r²SCANh gives wurtzite LaN in P63mc a calculated energy gap of 2.13 eV.
r²SCAN+SOC gives platinum ditelluride (PtTe$_2$) in P$\bar{3}$m1, No. 164 (-1% uniaxial deformation along [11$\bar{2}$0]) a volume of 26.3 Å3/atom. Measurements on unstrained PtTe2 (P-3m1) find a volume of 24.43 Å³/atom (diffraction).
HSE06 gives C11b Cr2Al in I4/mmm (+0.8% biaxial strain in the (110) plane) a N(E) within ~0.2 eV of E$_F$ of 0.456 states/eV per atom, a mean Fermi velocity ⟨v$_F$⟩ of 5.002 10⁵ m/s, a ΔE vs. the undeformed cell of 2.087 meV atom⁻¹ and an average in-plane stress (tensile positive) of 3.385 GPa.
SevenNet-l3i5 (machine-learned potential) predicts that Al$_2$Mo in Cmmm, No. 65 has an isotropic shear modulus μ (Hill approximation) of 42.97 GPa, an E$_{Hill}$ of 116.9 GPa, a Poisson's ratio (Voigt–Reuss–Hill average) of 0.360, a longitudinal wave velocity of the polycrystalline aggregate of 6.005 km s⁻¹, a transverse elastic wave velocity in the polycrystal of 2.810 km s⁻¹ and an elastic Debye temperature θ$_D$ of 379.8 K.
r2SCAN predicts that GaNi$_2$Mg in P4/mmm, No. 123 (at the lattice parameters of MgPt$_2$Ga) has a minimum optical phonon frequency ω$_{min}$ at the Γ point (imaginary modes negative) of 58.05 cm⁻¹.
B3PW91 predicts that orthorhombic digallium triselenide has a calculated energy gap of 1.88 eV. In the lab, Ga2Se3 (phase not stated) shows a band gap of 1.9 eV.
PET-OMAD-S (machine-learned potential) gives RbAsTe2 in R3m a volume of 33.1 Å3/atom.
r²SCAN+D3(BJ) predicts that ordered Cs$_{0.5}$Rb$_{0.5}$Al$_{0.5}$In$_{0.5}$O$_2$ in P2/m, No. 10 has a volume of 14.6 Å3/atom.